Calculated properties

r2SCAN run on HfIrZn2 [Pmmn, orthorhombic] (remark: metallic, and in good metals electrons carry most of the heat) finished: bulk over shear modulus = 2.67, longitudinal sound speed = 4.17 km/s, transverse sound speed = 2.09 km/s, mean sound speed = 2.34 km/s, Debye temperature = 280 K, minimum lattice thermal conductivity = 0.75 W/(m K)
r2SCAN run on Sc2ZnGe2 [P4/mbm, tetragonal] (remark: metallic, and in good metals electrons carry most of the heat) finished: bulk over shear modulus = 1.57, longitudinal sound speed = 5.64 km/s, transverse sound speed = 3.31 km/s, mean sound speed = 3.67 km/s, Debye temperature = 416 K, minimum lattice thermal conductivity = 0.99 W/(m K)
r2SCAN run on Y2FeIr4P3 [P-4m2, tetragonal] (remark: metallic, and in good metals electrons carry most of the heat) finished: bulk over shear modulus = 2.28, longitudinal sound speed = 5.32 km/s, transverse sound speed = 2.80 km/s, mean sound speed = 3.13 km/s, Debye temperature = 370 K, minimum lattice thermal conductivity = 0.96 W/(m K)
r2SCAN run on ScPd7 [Fm-3m, cubic] (remark: metallic, and in good metals electrons carry most of the heat) finished: bulk over shear modulus = 3.16, longitudinal sound speed = 4.78 km/s, transverse sound speed = 2.26 km/s, mean sound speed = 2.54 km/s, Debye temperature = 305 K, minimum lattice thermal conductivity = 0.84 W/(m K)
r2SCAN run on SrMgGe [Pnma, orthorhombic] finished: bulk over shear modulus = 1.26, longitudinal sound speed = 4.76 km/s, transverse sound speed = 2.96 km/s, mean sound speed = 3.26 km/s, Debye temperature = 329 K, minimum lattice thermal conductivity = 0.68 W/(m K)
r2SCAN run on Ti2CoZn [P4/mmm, tetragonal] (remark: metallic, and in good metals electrons carry most of the heat) finished: bulk over shear modulus = 2.01, longitudinal sound speed = 5.98 km/s, transverse sound speed = 3.27 km/s, mean sound speed = 3.65 km/s, Debye temperature = 447 K, minimum lattice thermal conductivity = 1.2 W/(m K)
r2SCAN run on FePdAl2 [P4/mmm, tetragonal] (remark: metallic, and in good metals electrons carry most of the heat) finished: bulk over shear modulus = 1.56, longitudinal sound speed = 6.30 km/s, transverse sound speed = 3.70 km/s, mean sound speed = 4.10 km/s, Debye temperature = 519 K, minimum lattice thermal conductivity = 1.4 W/(m K)
r2SCAN run on ScMnSi2 [Pbam, orthorhombic] (remark: metallic, and in good metals electrons carry most of the heat) finished: bulk over shear modulus = 1.11, longitudinal sound speed = 7.31 km/s, transverse sound speed = 4.67 km/s, mean sound speed = 5.13 km/s, Debye temperature = 622 K, minimum lattice thermal conductivity = 1.5 W/(m K)
r2SCAN run on lead fluoride [Fm-3m, cubic] finished: bulk over shear modulus = 3.13, longitudinal sound speed = 3.75 km/s, transverse sound speed = 1.77 km/s, mean sound speed = 2.00 km/s, Debye temperature = 230 K, minimum lattice thermal conductivity = 0.61 W/(m K) [expt.: longitudinal speed of sound = 3.407 km/s (fluorite, single crystal, 298 K, Hill average of single-crystal constants, resonance), transverse speed of sound = 1.7 km/s (fluorite, 298 K, Hill average of single-crystal elastic constants, resonance), mean speed of sound = 1.94 km/s (Debye-model mean phonon velocity), Debye temperature = 219 K (cubic)]
r2SCAN run on In2S3 [I41/amd] finished: bulk over shear modulus = 2.56, longitudinal sound speed = 4.39 km/s, transverse sound speed = 2.23 km/s, mean sound speed = 2.50 km/s, Debye temperature = 257 K, minimum lattice thermal conductivity = 0.59 W/(m K)
r2SCAN run on WPd2Pt3 [Cmmm, orthorhombic] (remark: metallic, and in good metals electrons carry most of the heat) finished: bulk over shear modulus = 2.58, longitudinal sound speed = 4.64 km/s, transverse sound speed = 2.35 km/s, mean sound speed = 2.63 km/s, Debye temperature = 317 K, minimum lattice thermal conductivity = 0.85 W/(m K)
r2SCAN run on SrZrO3 [R-3] finished: bulk over shear modulus = 2.39, longitudinal sound speed = 6.22 km/s, transverse sound speed = 3.22 km/s, mean sound speed = 3.61 km/s, Debye temperature = 436 K, minimum lattice thermal conductivity = 1.2 W/(m K)
r2SCAN run on CaAgZnGe2 [I-4m2, tetragonal] (remark: metallic, and in good metals electrons carry most of the heat) finished: bulk over shear modulus = 2.02, longitudinal sound speed = 4.41 km/s, transverse sound speed = 2.41 km/s, mean sound speed = 2.68 km/s, Debye temperature = 296 K, minimum lattice thermal conductivity = 0.70 W/(m K)
r2SCAN run on Hf3Ni2RhGa3 [P-62m, hexagonal] (remark: metallic, and in good metals electrons carry most of the heat) finished: bulk over shear modulus = 2.16, longitudinal sound speed = 4.86 km/s, transverse sound speed = 2.60 km/s, mean sound speed = 2.90 km/s, Debye temperature = 346 K, minimum lattice thermal conductivity = 0.89 W/(m K)
r²SCAN+rVV10 run on ErSCl [Pmmn, orthorhombic] finished: bulk over shear modulus = 1.61, longitudinal sound speed = 3.41 km/s, transverse sound speed = 1.99 km/s, mean sound speed = 2.21 km/s, Debye temperature = 223 K, minimum lattice thermal conductivity = 0.47 W/(m K)
r2SCAN run on Al2(CN2)3 [R-3c, rhombohedral] finished: bulk over shear modulus = 1.93, longitudinal sound speed = 8.78 km/s, transverse sound speed = 4.86 km/s, mean sound speed = 5.42 km/s, Debye temperature = 733 K, minimum lattice thermal conductivity = 2.1 W/(m K)
r2SCAN run on Cs2NaFe(CN)6 [P21/c] finished: bulk over shear modulus = 2.69, longitudinal sound speed = 3.42 km/s, transverse sound speed = 1.71 km/s, mean sound speed = 1.92 km/s, Debye temperature = 212 K, minimum lattice thermal conductivity = 0.52 W/(m K)
r²SCAN+rVV10 run on Sn3SbTe2 [I4mm, tetragonal] (remark: metallic, and in good metals electrons carry most of the heat) finished: bulk over shear modulus = 1.97, longitudinal sound speed = 3.25 km/s, transverse sound speed = 1.79 km/s, mean sound speed = 1.99 km/s, Debye temperature = 189 K, minimum lattice thermal conductivity = 0.39 W/(m K)
r2SCAN run on Hf6IrTe2 [P-62m] (remark: metallic, and in good metals electrons carry most of the heat) finished: bulk over shear modulus = 2.12, longitudinal sound speed = 4.07 km/s, transverse sound speed = 2.19 km/s, mean sound speed = 2.45 km/s, Debye temperature = 264 K, minimum lattice thermal conductivity = 0.62 W/(m K)
r2SCAN run on Sr2GdCu2GaO7 [Ima2] finished: bulk over shear modulus = 2.00, longitudinal sound speed = 5.79 km/s, transverse sound speed = 3.17 km/s, mean sound speed = 3.54 km/s, Debye temperature = 447 K, minimum lattice thermal conductivity = 1.2 W/(m K)
r²SCAN+U run on cobalt orthogermanate [R-3m, rhombohedral] finished: bulk over shear modulus = 2.53, longitudinal sound speed = 7.16 km/s, transverse sound speed = 3.64 km/s, mean sound speed = 4.08 km/s, Debye temperature = 558 K, minimum lattice thermal conductivity = 1.7 W/(m K) [expt.: Co2GeO4 (spinel, Fd-3m): longitudinal speed of sound = 7.08 km/s (polycrystal), transverse speed of sound = 3.55 km/s (polycrystal)]
r²SCAN+rVV10 run on calcium monofluoride [P4/nmm, tetragonal] (remark: metallic, and in good metals electrons carry most of the heat) finished: bulk over shear modulus = 1.88, longitudinal sound speed = 5.57 km/s, transverse sound speed = 3.11 km/s, mean sound speed = 3.46 km/s, Debye temperature = 371 K, minimum lattice thermal conductivity = 0.85 W/(m K)
r2SCAN run on ScSbO4 [I4_1md, tetragonal] finished: bulk over shear modulus = 2.02, longitudinal sound speed = 7.69 km/s, transverse sound speed = 4.20 km/s, mean sound speed = 4.69 km/s, Debye temperature = 612 K, minimum lattice thermal conductivity = 1.7 W/(m K)
r2SCAN run on ZrRhIn2 [Cmcm, orthorhombic] (remark: metallic, and in good metals electrons carry most of the heat) finished: bulk over shear modulus = 2.47, longitudinal sound speed = 4.39 km/s, transverse sound speed = 2.25 km/s, mean sound speed = 2.52 km/s, Debye temperature = 276 K, minimum lattice thermal conductivity = 0.67 W/(m K)